Within r²SCAN, LiScTe2 (P-3m1) is found to have a mean atomic volume of 26.0 A^3/atom.

orthorhombic PtRh2V (No. 40) was studied in HSE, where its mean atomic volume equals 13.6 A^3/atom.

orthorhombic Cd2SrO3 (No. 65) was studied in CHGNet 0.3.0 (machine-learned potential), where its mean atomic volume equals 16.8 A^3/atom.

Within HSE12, MAX-phase InZr2N is found to have a mean atomic volume of 17.3 A^3/atom.

Within mBEEF, tetragonal AlPt2HfCa (No. 119) is found to have a mean atomic volume of 20.3 A^3/atom.

orthorhombic copper germanide ((001) plane strained biaxially by -0.75%) was studied in r2SCAN+SOC, where its mean atomic volume equals 12.3 A^3/atom.

Within HSE, rhombohedral Mn3HgS2Te2 (No. 160) (remark: not the ground state) is found to have a mean atomic volume of 28.1 A^3/atom.

trigonal TiCrSi3C5 (No. 156) ((0001) plane strained biaxially by +1%) was studied in r2SCAN+rVV10, where its mean atomic volume equals 11.2 A^3/atom.

tetragonal Li2IBr (No. 122) was studied in r2SCAN+D3(BJ)-ATM, where its mean atomic volume equals 28.1 A^3/atom.

Ba2Nb2O7 (C2/m) (-3% uniaxial strain along [010]) was studied in mBEEF, where its mean atomic volume equals 20.4 A^3/atom.

Within AM05, cubic tricopper arsenide (No. 221) is found to have a mean atomic volume of 23.1 A^3/atom. In experiments on Cu3As (P-3c1), the volume is 13.48 Å³/atom (diffraction).

tetragonal Al6PAs5 (No. 115) was studied in r²SCAN, where its mean atomic volume equals 22.4 A^3/atom.

Within MACE-MPA-0 (machine-learned potential), trigonal YLa2O3 (No. 164) is found to have a mean atomic volume of 15.9 A^3/atom.

Within GGA-PBEsol, rhombohedral ZnHg3Se3Te (No. 160) is found to have a mean atomic volume of 28.4 A^3/atom.

Within r²SCAN, trigonal RbCsBr2 (No. 164) (superlattice with a 2 + 2 repeat) is found to have a mean atomic volume of 44.9 A^3/atom.

Within GGA-PBEsol, trigonal Mg2Cd2SSe3 (No. 156) is found to have a mean atomic volume of 26.3 A^3/atom.